Calculated properties

cubic Ti (Im-3m, No. 229); GGA-PBEsol; atomic volume 16.5 A^3/atom; vs experiment: volume 17.68 Å³/atom (298 K, diffraction)
orthorhombic TaGe (Cmmm, No. 65); rSCAN; atomic volume 19.3 A^3/atom
monoclinic ordered Ta0.25Nb0.75O2 (P2/m, No. 10); SevenNet-l3i5 (machine-learned potential); atomic volume 12.3 A^3/atom
Sc3AlN4 (P21/m), -3.6% biaxial strain in the (001) plane; PET-MAD-S 1.6 (machine-learned potential); atomic volume 9.9 A^3/atom
tetragonal ordered Ge0.25Si0.75O2 (P-4, No. 81), under uniaxial strain of +2% in the [100] direction; GGA-PBEsol; atomic volume 15.6 A^3/atom
rhombohedral HgZrH6 (R-3m, No. 166); PET-MAD-S 1.6 (machine-learned potential); atomic volume 8.0 A^3/atom
tetragonal ordered Zr0.5Ti0.5O2 (P-4m2, No. 115); DFT-LDA; atomic volume 10.1 A^3/atom
trigonal Ag2ZnIn2S5 (P3m1, No. 156), +1.5% (0001) biaxial strain; PBE+D3(BJ); atomic volume 24.7 A^3/atom
h-MgO; SevenNet-0 (machine-learned potential); atomic volume 11.4 A^3/atom; vs experiment: MgO (Fm-3m): volume 9.35 Å³/atom (300 K, diffraction)
trigonal In6As3SbP2 (P31m, No. 157), under uniaxial strain of -1% in the [0001] direction; PET-OMAD-S+D3(BJ) (machine-learned potential); atomic volume 27.1 A^3/atom
tetragonal CsLiCoF4 (P4/mmm, No. 123), at a pressure of 1.5 GPa; PET-OMat-S+D3(BJ) (machine-learned potential); atomic volume 15.9 A^3/atom
tetragonal YSc2InN4 (I-4m2, No. 119), +0.75% (001) biaxial strain; PET-OMAD-S+D3(BJ) (machine-learned potential); atomic volume 12.2 A^3/atom
rhombohedral Hf3W2N5 (R-3m, No. 166); GGA-PBEsol; atomic volume 10.7 A^3/atom
monoclinic HfTiNb2N4 (P2/m, No. 10), +0.75% (001) biaxial strain; GGA-PBEsol; atomic volume 10.5 A^3/atom
CoNi2Cu (P3m1); EAM (force field); atomic volume 11.3 A^3/atom
B2AlP2Sb (P3m1); MACE-MPA-0 (machine-learned potential); atomic volume 17.1 A^3/atom
K3YMn2O6 (Pnnm); PBE+U; atomic volume 19.5 A^3/atom
hexagonal Ag2Hg (P6/mmm, No. 191); MACE-MPA-0 (machine-learned potential); atomic volume 19.6 A^3/atom
cubic Cs4SnS4 (P-43m, No. 215); PET-OMat-S (machine-learned potential); atomic volume 40.3 A^3/atom
monoclinic MnSb2S4 (C2/m, No. 12), -0.75% (001) biaxial strain; r2SCAN+rVV10; atomic volume 23.4 A^3/atom; vs experiment: unstrained MnSb2S4 (Pnma): volume 22.45 Å³/atom (diffraction)
orthorhombic TaW (Cmmm, No. 65), under uniaxial strain of -1.5% in the [010] direction; MACE-MPA-0 (machine-learned potential); atomic volume 16.9 A^3/atom
monoclinic TiMoN (C2/c, No. 15); GGA-PBEsol; atomic volume 11.8 A^3/atom
NiAs-type SnCu (P63/mmc, No. 194), at a pressure of 3 GPa; GGA-PBE; atomic volume 18.7 A^3/atom; vs experiment: SnCu (P63/mmc) at ambient pressure: volume 19.33 Å³/atom (diffraction)
β-SnSe, -0.75% (010) biaxial strain; rev-vdW-DF2; atomic volume 26.5 A^3/atom; vs experiment: unstrained SnSe (Fm-3m): volume 27.27 Å³/atom (diffraction)
tetragonal KLiTe (P4/nmm, No. 129), +1.5% (001) biaxial strain; GGA-PBEsol; atomic volume 29.6 A^3/atom; vs experiment: unstrained KLiTe (P4/nmm): volume 30.12 Å³/atom (diffraction)
tetragonal Sr2ZrMnO6 (P4/mmm, No. 123); GGA-PBE (remark: not the ground state); atomic volume 13.1 A^3/atom
α-Zr; MACE-MPA-0 (machine-learned potential); atomic volume 23.5 A^3/atom; vs experiment: volume 23.28 Å³/atom (diffraction)
hexagonal Be (P63/mmc, No. 194), +1.6% (0001) biaxial strain; PET-OMAD-S (machine-learned potential); atomic volume 8.0 A^3/atom; vs experiment: unstrained Be (P63/mmc): volume 8.11 Å³/atom (diffraction)
ZrS2 (Fm-3m); GFN1-xTB (tight binding); atomic volume 20.4 A^3/atom
trigonal GaAl2B3N6 (P3m1, No. 156); AM05; atomic volume 8.3 A^3/atom
SnBi2P2I2 (R3m), at 6 GPa; DFT-LDA; atomic volume 25.4 A^3/atom
Mn2Au2P (Cccm); GGA-PBE; atomic volume 16.6 A^3/atom